Experimentally, LiTaO3 (R3c) has a density of 7450 kg/m³, or 7.45 g/cm³ (single crystal, trigonal 3m). According to PBE, ilmenite-type LiTaO3 has a calculated density of 6.781 g/cm³, a ⟨d_NN⟩ of 1.973 Å, a lattice constant a of 5.258 Å, a cell parameter along the c axis of 14.48 Å and an average nearest-neighbor distance around Ta (CN = 3) of 1.926 Å.
As measured, InVO4 (phase not stated) has a density of 4.61 g/cm³ (crystalline phase). At the PBEsol level, InVO4 (indium vanadium oxide) (space group I41/a) shows a calculated density of 5.822 g/cm³, a ⟨d_NN⟩ of 1.816 Å, a lattice constant a of 4.905 Å, a cell parameter along the c axis of 10.90 Å and an average nearest-neighbor distance around In (CN = 8) of 2.278 Å.
At the r2SCAN level, Hf2MoWO10 (hafnium molybdenum tungsten oxide) (space group Cm) shows a calculated density of 6.990 g/cm³, a ⟨d_NN⟩ of 1.880 Å, a lattice constant a of 7.818 Å, a lattice parameter b of 7.539 Å, a cell parameter along the c axis of 7.098 Å and a lattice angle β of the conventional cell of 115.2 degrees.
At the PBEsol level, BaCuO3 (barium copper oxide) (space group P63/mmc) shows a calculated density of 6.164 g/cm³, a ⟨d_NN⟩ of 2.111 Å, a lattice constant a of 5.633 Å, a cell parameter along the c axis of 4.879 Å and an average nearest-neighbor distance around Cu (CN = 6) of 1.934 Å.
According to PBE, the Sr-Ca compound Sr3Ca5 (space group I4/mmm) has a calculated density of 2.058 g/cm³, a ⟨d_NN⟩ of 4.042 Å, a lattice constant a of 8.089 Å, a cell parameter along the c axis of 11.42 Å, an average nearest-neighbor distance around Sr (CN = 12) of 4.042 Å and an average nearest-neighbor distance around Ca (CN = 12) of 4.042 Å.
At the r2SCAN level, AlIn3Ga2P2Sb4 (space group C2) shows a calculated density of 5.102 g/cm³, a ⟨d_NN⟩ of 2.582 Å, a lattice constant a of 6.125 Å, a lattice parameter b of 18.39 Å, a cell parameter along the c axis of 6.125 Å and a lattice angle β of the conventional cell of 90.25 degrees.
According to PBE, Ba2SrZrSn2O9 (space group P3m1) has a calculated density of 6.330 g/cm³, a ⟨d_NN⟩ of 2.249 Å, a lattice constant a of 5.911 Å, a cell parameter along the c axis of 7.239 Å, an average nearest-neighbor distance around Zr (CN = 6) of 2.096 Å and an average nearest-neighbor distance around Sn (CN = 6) of 2.087 Å.
At the PBEsol level, GeHf3Si2N8 (space group Pm) shows a calculated density of 6.669 g/cm³, a ⟨d_NN⟩ of 1.846 Å, a lattice constant a of 8.198 Å, a lattice parameter b of 3.187 Å, a lattice angle β of the conventional cell of 116.4 degrees and an average nearest-neighbor distance around Hf (CN = 4) of 2.032 Å.
In the lab, GeS2 (Fdd2) shows a density of 2.94 g/cm³ (orthorhombic, 287 K) and a = 11.66, b = 22.34, c = 6.86 Å (diffraction, on the paper's own axes). According to PBEsol, GeS2 (space group Fdd2) has a calculated density of 2.752 g/cm³, a ⟨d_NN⟩ of 2.229 Å, a lattice constant a of 10.99 Å, a lattice parameter b of 22.55 Å, a cell parameter along the c axis of 7.994 Å and an average nearest-neighbor distance around S (CN = 2) of 2.231 Å.
At the PBE level, Ge3Sn3N8 (space group P-6) shows a calculated density of 5.531 g/cm³, a ⟨d_NN⟩ of 1.915 Å, a lattice constant a of 8.515 Å, a cell parameter along the c axis of 3.280 Å and an average nearest-neighbor distance around Sn (CN = 4) of 2.044 Å.
At the PBEsol level, Cs3RbO4 (cesium rubidium oxide) (space group C2) shows a calculated density of 4.638 g/cm³, a ⟨d_NN⟩ of 2.186 Å, a lattice constant a of 7.584 Å, a lattice parameter b of 7.347 Å, a cell parameter along the c axis of 7.585 Å and a lattice angle β of the conventional cell of 111.8 degrees.
According to PBEsol, the Co-Ag-Pd compound Co2AgPd (space group P2/m) has a calculated density of 10.44 g/cm³, a ⟨d_NN⟩ of 2.647 Å, an average nearest-neighbor distance around Ag (CN = 12) of 2.653 Å and an average nearest-neighbor distance around Pd (CN = 12) of 2.653 Å.
At the PBE level, Y2Re4SiGeC2 (space group Amm2) shows a calculated density of 10.90 g/cm³, a ⟨d_NN⟩ of 2.212 Å, a lattice constant a of 7.372 Å, a lattice parameter b of 3.975 Å, a cell parameter along the c axis of 10.89 Å and an average nearest-neighbor distance around Si (CN = 6) of 2.486 Å.
According to PBE+D3(BJ), NbWMo2S8 (niobium tungsten molybdenum sulfide) (space group Pmm2) has a calculated density of 5.719 g/cm³, a ⟨d_NN⟩ of 2.409 Å, a lattice constant a of 3.191 Å, a lattice parameter b of 11.93 Å, a cell parameter along the c axis of 5.532 Å and an average nearest-neighbor distance around W (CN = 6) of 2.410 Å.
At the PBEsol level, MnFeCo2B2 (manganese iron cobalt boride) (space group Fmm2) shows a calculated density of 8.148 g/cm³, a ⟨d_NN⟩ of 2.101 Å, an average nearest-neighbor distance around Fe (CN = 15) of 2.443 Å and an average nearest-neighbor distance around Mn (CN = 15) of 2.445 Å.
According to PBEsol, Li7Mg (space group Im-3m) has a calculated density of 0.756 g/cm³, a ⟨d_NN⟩ of 2.962 Å, a lattice constant a of 6.841 Å, an average nearest-neighbor distance around Li (CN = 8) of 2.962 Å and an average nearest-neighbor distance around Mg (CN = 8) of 2.962 Å.
At the PBE+D3(BJ) level, Sb4Se3TeS2 (space group Cm) shows a calculated density of 5.809 g/cm³, a ⟨d_NN⟩ of 2.789 Å, a lattice constant a of 18.95 Å, a lattice parameter b of 4.017 Å, a cell parameter along the c axis of 6.943 Å and a lattice angle β of the conventional cell of 97.75 degrees.
According to PBEsol, In3AlGaAs5 (indium aluminum gallium arsenide) (space group Cm) has a calculated density of 5.240 g/cm³, a ⟨d_NN⟩ of 2.509 Å, a lattice constant a of 21.71 Å, a lattice parameter b of 4.182 Å, a cell parameter along the c axis of 5.919 Å and a lattice angle β of the conventional cell of 105.8 degrees.
According to PBEsol, In3Ga3SbP5 (space group P31m) has a calculated density of 4.801 g/cm³, a ⟨d_NN⟩ of 2.432 Å, a lattice constant a of 7.034 Å, a cell parameter along the c axis of 6.702 Å, an average nearest-neighbor distance around Sb (CN = 4) of 2.693 Å and an average nearest-neighbor distance around P (CN = 4) of 2.461 Å.
According to PBEsol, In4ScAlAs4N2 (space group P3m1) has a calculated density of 5.304 g/cm³, a ⟨d_NN⟩ of 2.310 Å, a lattice constant a of 3.978 Å, a cell parameter along the c axis of 19.62 Å, an average distance between each N atom and its closest neighbour of 1.945 Å and an average distance between each As atom and its closest neighbour of 2.532 Å.
At the PBE level, CsGeBr3 (space group I4/mcm) shows a calculated density of 4.193 g/cm³, a ⟨d_NN⟩ of 3.034 Å, a lattice constant a of 7.930 Å, a cell parameter along the c axis of 11.21 Å and an average nearest-neighbor distance around Ge (CN = 6) of 2.804 Å.
At the PBEsol level, NiRuSi4 (nickel ruthenium silicide) (space group P4/mmm) shows a calculated density of 5.405 g/cm³, a ⟨d_NN⟩ of 2.357 Å, an average nearest-neighbor distance around Ni (CN = 8) of 2.342 Å and an average nearest-neighbor distance around Ru (CN = 8) of 2.433 Å.
At the PBEsol level, BaSrScTaO6 (space group F-43m) shows a calculated density of 6.706 g/cm³, a ⟨d_NN⟩ of 2.177 Å, a lattice constant a of 8.151 Å, an average nearest-neighbor distance around Ba (CN = 12) of 2.882 Å and an average nearest-neighbor distance around Sr (CN = 12) of 2.882 Å.
At the r2SCAN level, Mg2Cd2ZnHgO6 (space group Cm) shows a calculated density of 6.263 g/cm³, a ⟨d_NN⟩ of 2.021 Å, a lattice constant a of 14.63 Å, a lattice parameter b of 3.375 Å, a cell parameter along the c axis of 7.035 Å and a lattice angle β of the conventional cell of 104.1 degrees.